Simulation summary

At the PBEsol level, a (100)-oriented surface of monoclinic ordered In<sub>0.4</sub>Ga<sub>0.6</sub>As (C2) (13.8 Å thick) shows a VBM depth below vacuum of 4.72 eV.

At the CHGNet 0.3.0+D3(BJ) (machine-learned potential) level, MgZnO2 (R-3m) shows a volume of 9.6 Å³/atom.

According to LDA, a freestanding sheet of hexagonal BN (P-6m2) (2-layer slab) (remark: doubtful) has a VBM depth below vacuum of 6.14 eV.

According to LDA, rock-salt CdS has a volume of 19.1 Å³/atom. Experiment gives CdS (F-43m) a volume of 24.81 Å³/atom (diffraction).

According to PBE, trigonal GaIn<sub>5</sub>P<sub>6</sub> (P31m) has a CBM effective mass of 0.05 m_e.

At the PBEsol level, a (001)-oriented surface of orthorhombic Mo<sub>2</sub>Ta (Cmcm) (11.2 Å thick) (remark: doubtful) shows a density of electronic states g(E) within roughly 0.2 eV on either side of the Fermi level of 0.764 states/eV per atom.

At the r2SCAN+D3(BJ) level, a neutral vacancy on the Se sublattice (V<sub>Se</sub>) (site 1 of 2) in monoclinic Bi<sub>3</sub>SbSe<sub>2</sub>Te<sub>4</sub> (Cm) (periodic cell with 30 atoms) shows a calculated maximum gap around the Fermi energy of 0.297 eV and a calculated electronic gap between occupied and empty levels of 0.297 eV.

According to PBE, Mn substituting for Y in YF3 (Pm-3m) (1 in 8) has a ΔE<sub>sub</sub> of 7.39 eV.

At the PBE level, the (10-10) surface of NiFe (R-3m) (5.0 Å film) (remark: doubtful: it includes the strain energy of another functional's geometry) shows a γ<sub>surf</sub> of 2.62 J m⁻².

According to PBEsol, monoclinic GePdPt (Pm) has a length of lattice vector a of 6.598 Å, a lattice parameter b of 3.547 Å, a cell length c of 6.632 Å, a ρ of 13.81 g/cm3, an average nearest-neighbour interatomic distance of 2.503 Å and a conventional unit cell angle β of 119.6 deg.

At the revPBE level, tetragonal C<sub>3</sub>NbTa<sub>2</sub> (I4/mmm) shows a density of electronic states g(E) within roughly 0.4 eV on either side of the Fermi level of 0.307 states/eV per atom.

At the HSE06@PBE level, MgTaNbO6 (P-421m) shows a calculated minimum direct energy gap of 4.380 eV.

According to RPBE+D3, a sheet of Bi2Sb2S3Te2Se (Cm) (2 layers) (remark: doubtful) has an electron affinity χ of 4.06 eV.

At the MS2 level, monoclinic Hf<sub>3</sub>NiSi<sub>4</sub> (Pm) shows a density of electronic states g(E) within roughly 0.4 eV on either side of the Fermi level of 0.466 states/eV per atom.

At the vdW-DF2 level, a neutral vacancy on the N sublattice (V<sub>N</sub>) (site 1 of 4) in orthorhombic AlInN<sub>4</sub>Sc<sub>2</sub> (Pmm2) (32-atom cell, μ<sub>i</sub> = μ<sub>i</sub>(pure element)) (remark: doubtful: it includes the strain energy of another functional's geometry) shows an E<sub>form</sub> of 2.88 eV.

According to r2SCAN+rVV10, a (100)-oriented surface of tetragonal KLaO<sub>6</sub>Ti<sub>2</sub> (I-42m) (10.9 Å thick) has a γ<sub>surf</sub> of 1.27 J m⁻².

At the LDA level, Heusler GeMnNi<sub>2</sub> shows a density of electronic states g(E) within roughly 0.2 eV on either side of the Fermi level of 0.642 states/eV per atom, a mean carrier speed at the Fermi energy of 4.205 10⁵ m/s, a spin polarization near the Fermi level of -21.97 % and a largest local magnetic moment (spin contribution) of 3.681 μB.

At the PBE level, anatase-type O<sub>2</sub>Sn shows a length of lattice vector a of 4.053 Å, a cell length c of 10.36 Å, a ρ of 5.882 g/cm3, an average nearest-neighbour interatomic distance of 2.085 Å and an avg. distance from Sn to its 6 NNs of 2.089 Å. Experiment gives O2Sn (cassiterite, P42/mnm) a density of 6.95 g/cm³ (single crystal).

At the r²SCAN level, WTiSi2 (P-6m2) shows a length of lattice vector a of 2.961 Å and a cell length c of 7.812 Å.

At the r²SCAN level, monoclinic Ga<sub>4</sub>GeS<sub>8</sub> (C2/m) (remark: doubtful: it includes the strain energy of another functional's geometry) shows an enthalpy of formation of -0.58 eV atom⁻¹.

At the PET-MAD-S 1.6 (machine-learned potential) level, a (11-20)-oriented surface of trigonal AlGa<sub>2</sub>Sb<sub>3</sub> (P3m1) (8.8 Å thick) shows a γ<sub>surf</sub> of 0.60 J m⁻².

At the PET-OMat-S (machine-learned potential) level, orthorhombic CuHgI<sub>4</sub>Li (P222) shows a G<sub>VRH</sub> of 6.56 GPa, a Hill Young's modulus E<sub>H</sub> of 17.03 GPa, a maximum zone-centre vibrational frequency of the computational cell of 282.1 cm⁻¹, an energy relative to the composition-weighted average of Cu<sub>2</sub>HgI<sub>4</sub> and Li<sub>2</sub>HgI<sub>4</sub> in their P-42m forms of 0.967 meV atom⁻¹, a Poisson's ratio ν<sub>H</sub> in the Hill approximation of 0.298 and an aggregate compressional wave velocity V<sub>P</sub> of 2.117 km s⁻¹.

According to PBE, tetragonal AsFe<sub>3</sub>GaMn<sub>3</sub> (P-4m2) has a calculated band gap E<sub>g</sub> of 0.00 eV.

According to PBE+D3(BJ), demicheleite-(Br) (BiBrS) has a length of lattice vector a of 8.147 Å, a lattice parameter b of 4.053 Å and a cell length c of 9.706 Å. As measured, it has a = 8.02, b = 4.01, c = 9.7 Å (diffraction, on the paper's own axes).

According to PBEsol, a (100)-oriented surface of orthorhombic GeNiPdSi (Pmn2<sub>1</sub>) (6.9 Å thick) has a work function Φ of 4.64 eV.

According to PBE, a (111)-oriented surface of cubic Au<sub>3</sub>Cd (Pm-3m) (7.3 Å thick) has a γ<sub>surf</sub> of 0.60 J m⁻².

At the MS2 level, a (010)-oriented surface of orthorhombic As<sub>2</sub>Fe (Pnnm) (18.0 Å thick) (remark: doubtful) shows an electron affinity χ of 4.92 eV.

At the PBEsol level, the (110) surface of MgZnHF3 (Cmcm) (4.5 Å film) shows a slab thickness d between the centres of the outermost atoms of 3.079 Å and a minimum distance between any two atoms of 1.536 Å.

According to MACE-MPA-0 (machine-learned potential), tetragonal BaHfO<sub>6</sub>SrTi (I-4) has a G<sub>VRH</sub> of 94.18 GPa, a Hill Young's modulus E<sub>H</sub> of 236.3 GPa, a maximum zone-centre vibrational frequency of the computational cell of 776.6 cm⁻¹, a Poisson's ratio ν<sub>H</sub> in the Hill approximation of 0.254, an aggregate compressional wave velocity V<sub>P</sub> of 6.533 km s⁻¹ and a transverse elastic wave velocity in the polycrystal of 3.750 km s⁻¹.

According to PBEsol, a neutral Ti vacancy (site 1 of 3) in Ti3NbC2 (Imm2) (24-atom cell) has a density of electronic states g(E) within roughly 0.4 eV on either side of the Fermi level of 0.595 states/eV per atom.

At the PBE level, a (11-20)-oriented surface of hexagonal ordered Sn<sub>0.5</sub>Ge<sub>0.5</sub> (P6<sub>3</sub>/mmc) (4.1 Å thick) shows a density of electronic states g(E) within roughly 0.2 eV on either side of the Fermi level of 0.620 states/eV per atom.

At the PBE level, a freestanding sheet of CdI2-type PtSe<sub>2</sub> (2-layer slab) shows a VBM depth below vacuum of 4.71 eV.